At the DFT-r2SCAN level, Zn2SeS in P-4m2 (3 + 3 superlattice) shows a computed bandgap of 2.14 eV.

According to DFT-PBEsol, NaLi2LaBi2 in P-3m1 (on the lattice of NaLi2LaSb2) (remark: doubtful: the gap is so narrow that the bands may be crossed or inverted) has a computed bandgap of 0.13 eV.

At the RS-DDH level, TiSi2C3 in P3m1, no. 156 (+1% biaxial strain parallel to (10-10)) shows a computed bandgap of 1.65 eV.

At the WC level, Ag2PdSn in P4/mmm, no. 123 shows a computed bandgap of 0.00 eV.

At the r2SCAN0 level, Rb2KTcO4 in I-4, no. 82 (pressurized to 10 GPa) shows a computed bandgap of 3.42 eV.

In the lab, unstrained RuAl2 (Fddd) shows a band gap of 0.3 eV (polycrystal, 95% dense, Arrhenius fit of resistivity above 500 K). According to N12-SX, TiSi2-type RuAl2 (-1% biaxial strain parallel to (001)) has a computed bandgap of 0.69 eV.

According to DFT-r2SCAN, Mo2Cr3Fe in R-3m, no. 166 has a computed bandgap of 0.00 eV.

At the rev-vdW-DF2 level, Ti2Pt2Ni2InAl in P-4m2, no. 115 (-0.5% [001] uniaxial strain) shows a computed bandgap of 0.00 eV.

At the TM level, Mo2RuAl in P4mm, no. 99 shows a computed bandgap of 0.00 eV.

According to DFT-HSE06, NaK2I3 in C2/m has a computed bandgap of 4.88 eV.

At the WC level, Bi2O2S in Pnnm, no. 58 shows a computed bandgap of 0.72 eV.

As measured, LaCuOS (tetragonal, P4/nmm) has a band gap of 3.14 eV (direct). According to vdW-DF2, LaCuOS in Cmme has a computed bandgap of 1.63 eV.

According to DFT-PBEsol, BaAl2Ga2 in I4/mmm, no. 139 (in the BaAl2Sn2 lattice) has a computed bandgap of 0.00 eV.

According to DFT-HSE06, TaIrSi in F-43m, no. 216 (-0.75% biaxial strain parallel to (001)) has a computed bandgap of 1.20 eV.

According to DFT (LDA), In3Ga3S3TeSe2 in P31m, no. 157 has a computed bandgap of 0.25 eV.

According to DFT-HSE06, Ti6Zn4AlCd in C2/m, no. 12 has a computed bandgap of 0.00 eV.

At the DFT-PBEsol level, Au2Ga2SeTe3 in C2, no. 5 shows a computed bandgap of 0.00 eV.

According to evGW0@PBEsol, MgC2 in C2/m, no. 12 has a computed bandgap of 3.90 eV.

At the DFT-HSE06 level, SrCu4P2 in R-3m, no. 166 shows a computed bandgap of 0.00 eV.

At the DFT-HSE06 level, SrCd2Al3 in P6/mmm shows a computed bandgap of 0.00 eV.

According to B3PW91, HfBr4 in P2/c, no. 13 has a computed bandgap of 4.76 eV.

At the DFT-HSE06 level, HfTiSi2S8 in I-4m2, no. 119 (-0.75% [100] uniaxial strain) shows a computed bandgap of 1.82 eV.

At the DFT-HSE06 level, Sr8IrRu3 in Pm-3m, no. 221 shows a computed bandgap of 0.00 eV.

According to GW (G0W0 from r2SCAN), Ga5In3N8 in P3m1, no. 156 has a computed bandgap of 1.29 eV.